First-principles data

| formula | space group | system | theory | remark | result | measured |
|---|---|---|---|---|---|---|
| K2BiNbO6 | P4/mmm | - | PET-OMat-S (machine-learned potential) | - | cell volume per atom 14 Å³/atom | - |
| B31 NiSi | - | under 2.5 GPa pressure | PBE | - | N(E) within ~0.2 eV of E$_F$ 0.280 states/eV per atom | - |
| KPt$_2$Sb$_2$Y | No. 25 | - | PBE | - | formation energy from the elements -0.7 eV/atom | - |
| AgCoMn2Sb2 | R3m | uniaxial [11-20] strain of -3% | PBE | - | magnetic moment 1.3 Bohr magnetons per atom | - |
| AsBaPZn$_2$ | No. 99 | - | PET-MAD-S 1.6 (machine-learned potential) | - | lowest ω$_{opt}$(Γ) (< 0 if imaginary) 60.76 cm^-1 | - |
| Al$_5$P$_4$Sb | No. 44 | - | revPBE+D3(BJ) | - | calculated min. direct gap 0.634 eV | - |
| Pb2HfSnO6 | P4/mmm | - | RPBE | - | electron effective mass m* 0.34 m₀ | - |
| As$_5$In$_7$P$_2$ | No. 160 | - | GFN1-xTB (tight binding) | - | cell volume per atom 28 Å³/atom | - |
| Br$_2$H$_8$N$_4$Zn | No. 12 | ε$_{biax}$ = +2% in the (001) plane | GLLB-SC | - | electron effective mass m* 0.70 m₀ | - |
| SnWO5 | Cm | +1.5% biaxial strain in the (001) plane, other dimensions held | PBEsol | - | energy relative to the unstrained structure 5.745 meV per atom; mean biaxial stress (tension positive) 4.512 GPa | - |
| KLaSe$_6$Zr$_2$ | No. 123 | under 6 GPa pressure | r2SCAN | - | cell volume per atom 26 Å³/atom | - |
| 4H-SeZn | - | ε$_{biax}$ = +3.6% in the (0001) plane | PBEsol | without LO-TO splitting | highest-frequency Γ mode without LO–TO splitting 228 cm^-1 | unstrained SeZn (zinc blende, F-43m): highest zone-centre phonon = 205 cm⁻¹ (powder, 300 K, Raman scattering) |
| AsGaLa$_2$Pt$_2$ | No. 44 | - | LDA | - | N(E) within ~0.2 eV of E$_F$ 0.487 states/eV per atom | - |
| SrSnO3 | R-3 | -1% uniaxial strain along [0001] | MACE-MPA-0 (machine-learned potential) | - | energy relative to the unstrained structure 0.589 meV per atom; σ$_{uniaxial}$ (tensile > 0) -1.219 GPa | - |
| In$_2$IrMn | No. 225 | under 3 GPa pressure | PBE | - | average v$_F$ 4.483 10⁵ m/s; maximum spin magnetic moment on a single atom 3.681 μ_B | - |
| O$_5$Ta$_2$ | No. 65 | ε$_{biax}$ = -0.5% in the (100) plane | r2SCAN | doubtful | electron effective mass m* 0.42 m₀ | - |